A free-standing 2D crystal of monoclinic InSe (2 layers) was studied in PBEsol+D3, where its theoretical band gap equals 1.41 eV. When InSe (gamma, layered, R3m) is measured, the optical gap is 1.9 eV (few layers, 2 layers, photoluminescence). Within HSE06@PBE, a (100) slab of AlAs3In2 [#119] (6.3 Å film) is found to have a theoretical band gap of 0.93 eV. Within PBE+D3(BJ), Bi3SbTe6 [#6] is found to have a theoretical band gap of 0.17 eV. Within DFT-PBE, S2Sn [#60] is found to have a theoretical band gap of 0.00 eV. As measured, S2Sn (P-3m1) has a band gap of 2.2 eV (298 K, direct).